1. Zr₃GeO₈ in I4̄2m: r2SCAN (remark: without LO-TO splitting) highest zone-center phonon 763 cm-1
2. Sn₃ZnO₄ in Amm2, -2% biaxial strain in the (001) plane: HSE06+D3 calculated smallest direct gap 2.782 eV, energy relative to the unstrained cell 8.668 meV/atom, mean in-plane stress, positive in tension -3.854 GPa
3. BeAg2I4 in I-42m: r2SCAN formation energy -0.60 eV/atom
4. ordered PdNi₂Zn₀.₅Cd₂.₅ in I4/mmm, at 3 GPa: PBEsol volume 14.3 Å³/atom
5. Bi₂O₂S in P3̄m1: r2SCAN calculated smallest direct gap 2.346 eV
6. Ca₂AgGa in Fm3̄m: HSE12s elastic constant C44 33.12 GPa, Poisson's ratio (Hill average) 0.255, longitudinal speed of sound in a polycrystal 3.982 km/s, transverse speed of sound in a polycrystal 2.283 km/s, elastic Debye temperature 255.5 K
7. Co₃Cu in Immm: PBEsol magnetic moment 1.24 μB/atom
8. YNi₂Ga in R3̄m: HSE06 volume 16.5 Å³/atom
9. YCu₅Te in P4/mmm: r2SCAN formation energy 0.14 eV/atom
10. ordered LaCo₂Sb₀.₅As₁.₅ in Amm2: SevenNet-0 (machine-learned potential) bulk modulus 75 GPa
11. PbCdSe₂ in R3̄m, +2% uniaxial strain along [0001]: PET-MAD-S 1.6 (machine-learned potential) energy relative to the unstrained cell 1.848 meV/atom, uniaxial stress, positive in tension 1.147 GPa
12. ordered Ga₁.₅Al₀.₅AsBi in P3m1: PET-OMat-S (machine-learned potential) volume 28.5 Å³/atom
13. Ru₂Al₃ in I4/mmm, -2% uniaxial strain along [100]: r2SCAN volume 13.4 Å³/atom
14. ordered In₀.₄Al₀.₆P₀.₈Sb₀.₂ in Cm: MACE-MPA-0 (machine-learned potential) elastic Debye temperature 342.1 K
15. InS in I4/mmm: PBEsol lowest optical phonon at the zone centre (negative if imaginary) 64.07 cm⁻¹
16. Fe₄PtNi in Cmmm: PBEsol density of states within about 0.2 eV of the Fermi level 0.960 states/eV per atom, spin polarisation near the Fermi level -15.09 %, shear modulus (Hill average) 59.65 GPa, Young's modulus (Hill average) 162.1 GPa, largest spin moment on one atom 2.611 μB, Poisson's ratio (Hill average) 0.358
17. SrCdO2 in P4/mmm: r2SCAN formation energy -1.95 eV/atom
18. CdHg2Se3 in P3m1: PBEsol (remark: doubtful: two programs disagree under PBEsol) mean lattice thermal conductivity at 300 K 1.384 W/(m K), lattice thermal conductivity across the c axis at 300 K 1.406 W/(m K), lattice thermal conductivity along the c axis at 300 K 1.340 W/(m K), mean lattice thermal conductivity at 300 K with a single isotope of each element 1.391 W/(m K)
19. BeCd2ZnSe4 in R3m: r2SCAN (remark: without LO-TO splitting) highest zone-center phonon 528 cm-1
20. Ti3SnC in Pm-3m: optB88-vdW density of states within about 0.2 eV of the Fermi level 1.153 states/eV per atom
21. NbNi2 in Fd-3m: SG4 volume 12.5 Å³/atom
22. Ni₅Pb in R32, on the lattice of Pd5Pb: r2SCAN magnetic moment 0.53 μB/atom
23. alpha-AgGaO₂ in R3̄m, +2.25% shear strain between [1-100] and [11-20]: GW (G₀W₀@PBEsol) calculated smallest direct gap 3.074 eV [expt.: unstrained AgGaO2 (Pna21): band gap 2.19 eV (powder)]
24. NbNiIrPt in Pmmm: HSE06 bulk modulus 285 GPa
25. LaAu₂Pt₃ in Cmmm: PBEsol volume 19.1 Å³/atom
26. Ga₂AlSbTe₃ in Cm, on the lattice of Ga2AlAsTe3: optB86b-vdW calculated band gap 0.19 eV
27. Ga₂Al in C2/m: PBEsol volume 17.1 Å³/atom
28. Ti₃P in Pm3̄n: PBEsol+DMFT calculated band gap 0.00 eV
29. Ba₃In₂O₆ in I4/mmm, -1% biaxial strain in the (110) plane: HSE06 calculated smallest direct gap 2.831 eV
30. SbScO₃ in R3m: HISS volume 14.6 Å³/atom
31. SrMgZnSi₂ in I4̄m2: SCAN formation energy -0.34 eV/atom
32. AlPt2In in Pmm2: HSE06 volume 18.4 Å³/atom